{"compound": "MoPt₂Si₃", "space_group": "Pmc2₁, #26", "system": "Al_Si center (next to 1 Mo, 5 Pt and 2 Si), 1 out of 12", "method": "PET-MAD-S 1.6 (machine-learned potential)", "substitution energy [eV]": -0.47}
{"compound": "VNbN₂", "space_group": "P6̄m2, #187", "system": "(112̄0) surface, 4.3 Å thin film", "method": "DFT (PBEsol)", "work function φ [eV]": 3.84}
{"compound": "ordered Ta₀.₂₅Nb₀.₇₅O₂", "space_group": "Cmmm, #65", "system": "(100) surface, 3.5 Å thin film", "method": "DFT (PBEsol)", "E_surf [J/m²]": 1.30}
{"compound": "gold monobromide", "space_group": "P4₂/ncm, #138", "system": "sheet, 2-layer", "method": "PBE+D3(BJ)", "remark": "doubtful", "avg. NN distance rNN [Å]": 2.490, "thickness d from the bottommost to the topmost atom [Å]": 10.26, "mean interlayer spacing ⟨d⟩ [Å]": 6.240}
{"compound": "silicon dioxide", "space_group": "Pna2₁, #33", "system": "neutral V_O center (site 1 of 2), 24 atoms per supercell", "experiment": "undoped SiO2 (phase not stated): band gap = 9.0 eV (indirect)", "method": "PBE+D3(BJ)", "calculated max. energy gap near EF [eV]": 5.990, "calculated gap between the highest occupied and lowest unoccupied levels [eV]": 5.990}
{"compound": "titanium diarsenide", "space_group": "Pnnm, #58", "system": "(010) surface, 3.3 Å thin film", "method": "r2SCAN meta-GGA", "calculated electronic band gap [eV]": 0.00}
{"compound": "WMoO6", "space_group": "Cmm2", "method": "DFT (PBEsol)", "lattice constant a [Å]": 10.72, "b-axis lattice constant [Å]": 10.74, "c-axis length [Å]": 3.882, "theoretical density [g/cm³]": 5.587, "average distance between W and its 6 nearest neighbours [Å]": 1.930}
{"compound": "CdZnS2", "space_group": "P3m1", "system": "(11-20) surface, 3.9 Å film", "method": "DFT (PBE)", "ionization potential [eV]": 6.31}
{"compound": "cubic lutetium dihydride", "system": "neutral Luᵢ center, 24 atoms per supercell", "method": "r2SCAN meta-GGA", "remark": "doubtful", "density of states within about 0.4 eV of the Fermi energy [states/eV per atom]": 0.298}
{"compound": "wurtzite indium(III) nitride", "system": "(112̄0) surface, 3.6 Å thin film", "experiment": "bulk InN (wurtzite, P63mc): band gap = 0.69 eV (298 K)", "method": "DFT (PBE)", "calculated electronic band gap [eV]": 1.07}
{"compound": "WSSe", "space_group": "R3m, #160", "system": "sheet, 4-layer", "experiment": "WSSe (alloy, P63/mmc): optical gap = 1.77 eV (1 layer, micro-photoluminescence peak)", "method": "MS2", "remark": "doubtful: the gap is so narrow that the bands may be crossed or inverted", "calculated smallest direct gap [eV]": 0.145}
{"compound": "Hf₃Zr₂C₂N₃", "space_group": "Cm, #8", "system": "neutral V_C center (next to 5 Hf and 1 Zr), 30 atoms per supercell", "method": "r2SCAN meta-GGA", "density of states within about 0.4 eV of the Fermi energy [states/eV per atom]": 0.243}
{"compound": "LuYO₃", "space_group": "P3m1, #156", "system": "(112̄0) surface, 7.2 Å thin film", "method": "DFT (PBEsol)", "avg. NN distance rNN [Å]": 2.122, "film thickness t from the outermost nuclear positions [Å]": 5.689, "separation of the closest pair of atoms [Å]": 2.046}
{"compound": "Sr₂TiSnO₆", "space_group": "I4/m, #87", "system": "(100) surface, 5.6 Å thin film", "method": "PET-OMat-S+D3(BJ) (machine-learned potential)", "E_surf [J/m²]": 1.13}
{"compound": "MgSn₃Zn₂O₆", "space_group": "Pm, #6", "method": "PBE+D3(BJ)", "lattice constant a [Å]": 4.975, "b-axis lattice constant [Å]": 3.334, "c-axis length [Å]": 11.34}
{"compound": "Au", "space_group": "Fm-3m", "system": "(111) surface, 4.7 Å film", "experiment": "Au (fcc, Fm-3m): mean surface energy = 1.4 J/m² (solid surface tension)", "method": "r²SCAN+D3(BJ)", "remark": "doubtful: it includes the strain energy of another functional's geometry", "E_surf [J/m²]": 1.18}
{"compound": "Pd₂Ga", "space_group": "Pnma, #62", "system": "(001) surface, 3.9 Å thin film", "method": "r²SCAN+rVV10", "remark": "doubtful: it includes the strain energy of another functional's geometry", "E_surf [J/m²]": 1.85}
{"compound": "fluorite-type cobalt disilicide", "system": "(111) surface, 12.2 Å thin film", "method": "WC", "calculated electronic band gap [eV]": 0.00}
{"compound": "Cs2TaCl6", "space_group": "Fm-3m", "system": "(111) surface, 6.1 Å film", "method": "PET-OMat-S (machine-learned potential)", "E_surf [J/m²]": 0.05}
{"compound": "anatase-type zirconium dioxide", "system": "(110) surface, 5.6 Å thin film", "experiment": "ZrO2 (phase not stated): electron affinity = 2.4 eV", "method": "DFT (PBE)", "electron affinity [eV]": 2.66}
{"compound": "Cs₄Au₇Sn₂", "space_group": "R3̄m, #166", "system": "Bi_Sn center, 1 out of 4", "method": "MACE-MPA-0 (machine-learned potential)", "substitution energy [eV]": 0.19}
{"compound": "TaWO₄", "space_group": "Cmmm, #65", "system": "(100) surface, 3.5 Å thin film", "method": "DFT (PBEsol)", "work function φ [eV]": 6.10}
{"compound": "AlBSb2", "space_group": "R3m", "system": "Si substituting for B, 1 in 7", "method": "SevenNet-0 (machine-learned potential)", "substitution energy [eV]": -0.69}
{"compound": "Pt3SeS5", "space_group": "P3m1", "system": "neutral S-on-Se antisite, 36-atom cell, from the pure elements", "method": "optB88-vdW", "remark": "doubtful: it includes the strain energy of another functional's geometry", "E_form [eV]": -0.43}
{"compound": "gray arsenic", "space_group": "R3̄m, #166", "system": "neutral Heᵢ center, 32-atom cell, μi = μi(pure element)", "method": "DFT (PBEsol)", "E_form [eV]": 1.41}
{"compound": "Cu3Al", "space_group": "Pmmn", "system": "(100) surface, 4.2 Å film", "method": "DFT-LDA", "density of states within about 0.2 eV of the Fermi energy [states/eV per atom]": 0.427}
{"compound": "lanthanum scandate", "space_group": "P2₁/m, #11", "experiment": "LaScO3 (Pnma): static permittivity = 30 (298 K)", "method": "DFT (PBE)", "static dielectric constant": 16.7}
{"compound": "gamma-nickel", "experiment": "volume = 10.94 Å³/atom (diffraction)", "method": "r2SCAN meta-GGA", "average volume per atom [Å3/atom]": 10.5}
{"compound": "rock-salt titanium monocarbide", "system": "(110) surface, 6.1 Å thin film", "method": "DFT (PBE)", "avg. NN distance rNN [Å]": 2.032, "film thickness t from the outermost nuclear positions [Å]": 4.465, "separation of the closest pair of atoms [Å]": 2.010}
{"compound": "tantala", "space_group": "Cmmm, #65", "system": "(110) surface, 3.7 Å thin film", "method": "optB88-vdW", "ionization potential [eV]": 7.04}
{"compound": "AlBN₂", "space_group": "Pmc2₁, #26", "system": "(010) surface, 15.1 Å thin film", "method": "DFT (PBE)", "E_surf [J/m²]": 2.72}
{"compound": "ordered W₀.₇₅Mo₀.₂₅Si₂", "space_group": "Cmmm, #65", "system": "(010) surface, 7.9 Å thin film", "method": "DFT (PBE)", "E_surf [J/m²]": 2.38}